First-principles data

formula; symmetry; case; theory; remark; result; experimental value
NbIr; P4/mmm; -; r2SCAN0; -; average volume per atom 15.6 A^3/atom; volume 15.65 Å³/atom (diffraction)
AlB2-type CrB2; P6/mmm; -; rev-vdW-DF2; -; "lattice parameter along the a axis 2.949 Å; unit-cell edge length c 3.038 Å"; a = 2.969, c = 3.066 Å (θ, AlB2 type)
B2 GdRh; -; -; HSE06; -; lattice parameter along the a axis 3.457 Å; a = 3.442 Å (CsCl type)
Ti3GeC2; P63/mmc; -; r2SCAN, harmonic; without LO-TO splitting; ω_max(Γ) 675 cm⁻¹; highest zone-centre phonon 664 cm⁻¹ (highest Raman-active mode, A1g, Raman spectroscopy)
RbCuZrSe3; Cmcm; -; r2SCAN; -; average volume per atom 25.6 A^3/atom; -
Ag2CrO4; Pnma; -; r2SCAN; -; E_form -1.17 eV/atom; formation enthalpy -731.5 kJ/mol (298 K, Barin's thermochemical tables)
SbSeI; Pnma; structure from r2SCAN with the rVV10 vdW correction; HLE17; -; theoretical E_gap 1.69 eV; band gap 1.7 eV
rocksalt CsH; -; -; HSE06+D3; -; bulk modulus K 11 GPa; bulk modulus 7.6 GPa (X-ray diffraction)